compound; symmetry; system; experimental value; functional; result
3C-SiC; F-43m; -; hole mass 0.45 m_e (3C); PBE+D3(BJ); hole conductivity effective mass (directional harmonic mean) 0.509 m_e
AlB2P2As; I-4m2, No. 119; +0.5% uniaxial strain along [001]; -; r2SCAN+D4; calculated lowest direct bandgap 0.943 eV
SrRh2Ge2; I4/mmm, No. 139; -; -; WC; electronic DOS in a window of about ±0.2 eV centered on the Fermi energy 0.303 states/eV per atom
TaHfC2; P4/mmm, No. 123; -; TaHfC2 (alloy, Fm-3m): Young's modulus 559.3 GPa; PBEsol; "electronic DOS in a window of about ±0.2 eV centered on the Fermi energy 0.268 states/eV per atom; average vF 7.915 10⁵ m/s; Hill shear modulus 222.7 GPa; polycrystalline Young's modulus (Hill) 535.9 GPa; elastic stiffness constant C11 578.6 GPa; elastic stiffness constant C12 200.9 GPa"